First-principles data

## SbTeI (C2/m, monoclinic)
GGA-PBE results
energy of formation: -0.23 eV per atom
experiment: formation enthalpy -0.193 eV per atom (at 298 K, by electromotive force measurements)